Calculated properties

monoclinic PdAu4Sn (space group C2/m, no. 12) was studied in r²SCAN+SOC, where its V/N equals 17.7 Å³/atom.

Experimentally, PdSe2 (orthorhombic puckered pentagonal layered, Pbca) has a highest zone-centre phonon of 271.5 cm⁻¹ (300 K, Raman). Within rVV10, 1T-PdSe2 (space group P-3m1) (remark: without LO-TO splitting) is found to have a highest-frequency Γ mode without LO–TO splitting of 210 1/cm.

orthorhombic InAlGa2P4 (space group Amm2, no. 38) was studied in PET-OMAD-S (machine-learned potential), where its V/N equals 21.5 Å³/atom.

monoclinic Si6GeCSn4 (space group C2, no. 5) (+2.4% biaxial strain in the (001) plane) was studied in PET-MAD-S 1.6 (machine-learned potential), where its strain-induced change in total energy equals 9.300 meV per atom and its average in-plane normal stress (+ tensile, − compressive) equals 2.670 GPa.

rhombohedral In4BAs4Sb (space group R3m, no. 160) was studied in PET-OMat-S (machine-learned potential), where its min. optical phonon freq. at Γ (imag. as negative) equals 22.60 1/cm.

Within SOGGA, monoclinic Ba2CN2BrI (space group Cm, no. 8) (at 6 GPa) is found to have a min. optical phonon freq. at Γ (imag. as negative) of 61.80 1/cm, a mean high-frequency relative permittivity of 4.202 and a static refractive index n(0) averaged over directions of 2.050.

Within r2SCAN, orthorhombic RbBeCl3 (space group Cmc21, no. 36) is found to have an a-axis length of 6.925 Å, a c of 5.759 Å, a density of 2.462 g cm⁻³, a mean nearest-neighbor separation of 2.276 Å and an average Cl nearest-neighbor distance of 2.011 Å.

Within r2SCAN, rhombohedral MgPb3SnS5 (space group R3m, no. 160) is found to have a calculated bandgap of 0.34 eV.

Within PET-OMat-S (machine-learned potential), CaPtTe (space group I41md) is found to have a Hill shear modulus of 13.55 GPa, a VRH Young's modulus of 37.93 GPa, an elastic tensor component C11 of 84.62 GPa, an elastic tensor component C12 of 40.89 GPa, an elastic tensor component C13 of 54.04 GPa and an elastic tensor component C33 of 116.3 GPa.

In the lab, Mo3Ir (Pm-3n) shows a band gap of 0 eV (a metal, no gap). A15 Mo3Ir was studied in r2SCAN, where its calculated bandgap equals 0.00 eV.

orthorhombic MoCo2 (space group Cmcm, no. 63) was studied in PBEsol, where its V/N equals 11.6 Å³/atom.

Within MACE-MPA-0 (machine-learned potential), cubic FeRuRhGe (space group F-43m, no. 216) is found to have a V/N of 13.8 Å³/atom.

orthorhombic Cs2H2FBr3 (space group Fmm2, no. 42) was studied in PBEsol, where its hole conductivity effective mass (directional harmonic mean) equals 1.037 mₑ.

LiSr2AuO4 (space group P4/mmm) was studied in PBEsol, where its elastic tensor component C13 equals 32.59 GPa, its elastic tensor component C33 equals 163.9 GPa, its elastic tensor component C44 equals 38.26 GPa, its Poisson's ratio from the Hill-averaged bulk and shear moduli equals 0.279, its isotropic aggregate VP equals 4.924 km s⁻¹ and its shear sound speed (polycrystalline) equals 2.725 km s⁻¹.

Within vdW-DF, rhombohedral ordered In0.2Al0.8N (space group R-3m, no. 166) (remark: doubtful: it includes the strain energy of another functional's geometry) is found to have a formation energy from the elements of -0.97 eV atom⁻¹.

Within PBEsol, hexagonal ordered Si0.5Ge0.5 (space group P-6m2, no. 187) (+0.5% biaxial strain in the (0001) plane) is found to have a V/N of 21.4 Å³/atom.

As measured, TaSe2 (3R, R3m) at ambient pressure has a = 3.428 Å and a density of 8.6 g/cm³. Within r²SCAN+D3(BJ), 3R-TaSe2 (at 6 GPa) is found to have an a-axis length of 3.382 Å, a c of 18.15 Å, a density of 9.394 g cm⁻³, a mean nearest-neighbor separation of 2.563 Å, a shortest bond length from Se to its first coordination sphere of 2.561 Å and a first-shell Se bond distance (max.) of 2.567 Å.

Within r2SCAN, rhombohedral AlB4N5 (space group R3m, no. 160) (-0.5% biaxial strain in the (0001) plane) is found to have an out-of-plane strain normal to (0001) of 0.103 %.

tetragonal Y2IrAuC (space group P4/mmm, no. 123) was studied in PET-OMat-S (machine-learned potential), where its bulk modulus equals 117 GPa.

Within LDA, Nb5WC3N3 (space group P3m1) is found to have a density of states N(E) averaged over approximately EF ± 0.4 eV of 0.349 states/eV per atom.

tetragonal TaRh2Al (space group P4/mmm, no. 123) was studied in r2SCAN, where its formation energy from the elements equals -0.86 eV atom⁻¹.

orthorhombic ordered Mg0.25Hg0.75O (space group Cmcm, no. 63) was studied in PBEsol, where its hole conductivity effective mass (directional harmonic mean) equals 4.006 mₑ.

MoRu3 (space group P63/mmc) was studied in HISS, where its V/N equals 13.5 Å³/atom.

rhombohedral AuIrS2 (space group R-3m, no. 166) was studied in TPSS (remark: doubtful: it includes the strain energy of another functional's geometry), where its formation energy from the elements equals -0.20 eV atom⁻¹.